Measurements on BeH2 (Ibam) find a volume of 8.09 Å³/atom (diffraction). We ran GGA-PBEsol on BeH2 (I-42d) and found that its volume per atom is 8 Å³/atom.
When La2SbSe (C2/m, #12) is calculated with r²SCAN+D3(BJ), the volume per atom is 32 Å³/atom.
We ran vdW-DF-cx on CdGeN2 (I-42d, #122) and found that its volume per atom is 13 Å³/atom.
We ran DFT-LDA on Al2KRbS4 (Pm, #6) and found that its volume per atom is 28 Å³/atom.